Mo3Co3Ag2 in Pmm2 was studied in DFT-PBEsol, where its atomic volume equals 14 Å³/atom.
the gallium aluminum arsenide Ga$_{5}$Al$_{3}$As$_{8}$ in R3m was studied in DFT-PBEsol, where its atomic volume equals 23 Å³/atom.
CoMnNbSi2 in I-4m2 was studied in DFT (r2SCAN) (remark: not the ground state; doubtful), where its atomic volume equals 14 Å³/atom.
the indium telluride In$_{5}$Te$_{6}$ in C2/m ((010)-plane biaxial strain: -1.5%) was studied in PET-OMAD-S (machine-learned potential), where its atomic volume equals 29 Å³/atom.
Within DFT (r2SCAN), the cesium scandium cadmium chloride CsScCdCl$_{6}$ in P312 is found to have an atomic volume of 34 Å³/atom.
Within hybrid DFT (HSE06), the titanium gallium nitride Ti$_{3}$GaN$_{2}$ in P6$_{3}$/mmc is found to have an atomic volume of 12 Å³/atom.
MnPd3Ag4 in Immm (no spin) was studied in DFT-PBEsol, where its atomic volume equals 15 Å³/atom.
Within PET-OMat-S (machine-learned potential), BaSrNiVO6 in F-43m, cubic is found to have an atomic volume of 13 Å³/atom.
Ti$_{5}$MoCo$_{4}$ intermetallic in P4/mmm ((001)-plane biaxial strain: +2.25%) was studied in DFT (r2SCAN), where its atomic volume equals 14 Å³/atom.
Within DFT (r2SCAN), La$_{2}$NiGa$_{10}$ intermetallic in I4/mmm ((100)-plane biaxial strain: +1%) is found to have an atomic volume of 19 Å³/atom.
RuCu$_{3}$Al$_{3}$ intermetallic in R3m (+1% strain applied along the [11$\bar{2}$0] axis) was studied in hybrid DFT (HSE06), where its atomic volume equals 14 Å³/atom.
Within DFT (r2SCAN), Rh$_{2}$NiAgAl$_{4}$ intermetallic in Amm2 (pressure: 10 GPa) is found to have an atomic volume of 13 Å³/atom.
Within DFT-PBEsol, Mn2RuGa in P4/mmm is found to have an atomic volume of 13 Å³/atom.
Within PET-MAD-S 1.6 (machine-learned potential), Cd$_{3}$SSe$_{6}$Zn$_{4}$ in Cm is found to have an atomic volume of 25 Å³/atom.
Pd$_{3}$Se$_{5}$Te in R3 was studied in rev-vdW-DF2, where its atomic volume equals 21 Å³/atom.
In the lab, C6H14Fe2N4O4S2 (P-1) shows a volume of 11.21 Å³/atom (273 K, diffraction). C6H14Fe2N4O4S2 in P-1 was studied in HSE06+D3, where its atomic volume equals 11 Å³/atom.
Within PET-OMat-S (machine-learned potential), Cu$_{2}$HgS$_{2}$SnTe$_{2}$ in C2 is found to have an atomic volume of 26 Å³/atom.
Within DFT-PBEsol, the tin antimonide Sn$_{3}$Sb in I$\bar{4}$2d is found to have an atomic volume of 27 Å³/atom.
Ca$_{3}$GeNi$_{7}$Si in R$\bar{3}$m (ordered R$\bar{3}$m structure with 0% unlike-atom pairs) was studied in r2SCAN+rVV10, where its atomic volume equals 15 Å³/atom.
Within r2SCAN+SOC, the scandium gold zinc germanide Sc$_{3}$Au$_{2}$Zn$_{2}$Ge$_{2}$ in Cm is found to have an atomic volume of 18 Å³/atom.
Within DFT-PBEsol, P2-type CoNaO$_{2}$ is found to have an atomic volume of 9 Å³/atom.
Within DFT-PBEsol, Ag$_{4}$O$_{8}$SiSnZn$_{2}$ in P1 ((100)-plane biaxial strain: -2.4%) is found to have an atomic volume of 13 Å³/atom.
Within DFT (LDA), CoNi$_{4}$Al$_{5}$ intermetallic in P3m1 ((0001)-plane biaxial strain: -3.6%) is found to have an atomic volume of 11 Å³/atom.
the lanthanum iridium oxide La$_{2}$IrO$_{5}$ in I4/m ((100)-plane biaxial strain: -0.8%) was studied in DFT-PBEsol, where its atomic volume equals 14 Å³/atom.
Cr$_{5}$Ir intermetallic in P4/mmm was studied in DFT-PBEsol, where its atomic volume equals 12 Å³/atom.
Within DFT-PBEsol, Cd$_{3}$Se$_{5}$TeZn$_{3}$ in C2/m is found to have an atomic volume of 22 Å³/atom.
CoPt$_{4}$Ni$_{8}$ intermetallic in C2/m was studied in MACE-MPA-0 (machine-learned potential), where its atomic volume equals 13 Å³/atom.
Within PET-OMat-S (machine-learned potential), the magnesium cobalt bismuth oxide MgCo$_{2}$BiO$_{6}$ in R3 (pressure: 12 GPa) is found to have an atomic volume of 10 Å³/atom.
Within OFR2, MgSe$_{2}$Sn$_{2}$Te in Fmm2 is found to have an atomic volume of 26 Å³/atom.
Hf$_{2}$Mn$_{3}$Ga intermetallic in R$\bar{3}$m (pressure: 5 GPa) was studied in r2SCAN-L, where its atomic volume equals 14 Å³/atom.
Within rVV10, BrClIY in P$\bar{1}$ (+1% strain applied along the [010] axis) is found to have an atomic volume of 31 Å³/atom.
AgAlO$_{8}$Se$_{2}$ in C2/m (pressure: 4 GPa) was studied in SevenNet-0+D3(BJ) (machine-learned potential), where its atomic volume equals 12 Å³/atom.